First-principles data

## monoclinic Cs3CuFeO4 (C2/c)
r2SCAN results
energy of formation: -1.4 eV/atom

## orthorhombic Ag2CuNbSe4 (I222)
vdW-DF-cx results
exfoliation energy: 22.6 meV/Å²

## trigonal Ba3HfRe2O9 (P-3m1)
r2SCAN results
calculated band gap: 1.4 eV

## trigonal Cs2LiFeF6 (P-3m1)
r²SCAN+U results
remark: the magnetic order is undecided
largest atomic moment: 4.07 μB
magnetisation: 0.00 T
lead of parallel spins over the best other order: 0.0 meV per magnetic atom

## tetragonal InGaTe5 (I-4)
r2SCAN results
volume: 34 Å³/atom

## monoclinic Sb(NH3)Cl5 (Cm)
r²SCAN+D4 results
net moment: 0.0 μB/atom

## trigonal K2LiAlH6 (P-3m1)
r2SCAN results
volume: 13 Å³/atom

## rhombohedral Ba3Mn2O8 (R-3m)
r2SCAN results
density: 5.34 g/cm³
energy above competing phases: -63 meV/atom
cohesive energy: 5.28 eV/atom
measured: density 5.25 g/cm³

## tetragonal K2LaS4Cl (I-42d)
r2SCAN results
energy of formation: -1.6 eV/atom

## tetragonal CsTaO2F2 (P4/mmm)
r²SCAN+rVV10 results
bulk modulus: 94 GPa

## NaNiO2 (Pmmn)
r2SCAN results
largest atomic moment: 0.76 μB
magnetisation: 0.00 T
lead of parallel spins over the best other order: -89 meV per magnetic atom
measured: NaNiO2 (monoclinic Jahn-Teller distorted layered structure, C2/m): ordered moment 1 μB (powder, for Ni, neutron diffraction)

## orthorhombic Ca9Al (Cmcm)
PBE results
density: 1.64 g/cm³
energy above competing phases: 30 meV/atom
cohesive energy: 2.09 eV/atom
states at Fermi level: 1.27 per eV per atom

## ScUS3 (Cmcm)
PBE results
volume: 21 Å³/atom

## hexagonal RbMgSb (P63/mmc)
HSEsol results
calculated band gap: 1.5 eV

## rhombohedral Lu2C (R-3m)
r2SCAN results
volume: 21 Å³/atom

## orthorhombic RbB3O5 (P212121), no spin
r²SCAN+rVV10 results
volume: 12 Å³/atom
measured: RbB3O5 (P212121): volume 12.39 Å³/atom (diffraction)